tetragonal Ge3SnTe4 [I-42m, #121] was studied in DFT-LDA, where its calculated electronic band gap equals 0.00 eV.
Within OFR2, A15 vanadium-gallium is found to have a calculated electronic band gap of 0.00 eV. Experimentally, it has a band gap of 0 eV (a metal, no gap).
orthorhombic Pt2SO [Fmmm, #69] was studied in rSCAN, where its calculated electronic band gap equals 0.00 eV.
Within GGA-PBEsol, rhombohedral YPdAg4 [R3m, #160] is found to have a calculated electronic band gap of 0.00 eV.